First-principles data

formula, symmetry, case, experimental value, theory, atomic volume [Å3/atom]
Cd3PBrI2, Pm, -, -, r2SCAN, 35.5
tetragonal Ni₂PdPtSi₂, P4mm, -, -, r2SCAN, 12.6
CsCl-type MnNi, -, +4.5% uniaxial strain along [111], unstrained MnNi (Pm-3m): volume = 13.23 Å³/atom (diffraction), MACE-MPA-0 (machine-learned potential), 13.0
trigonal CdMgS₃Sn, P3m1, -, -, HSE06, 20.9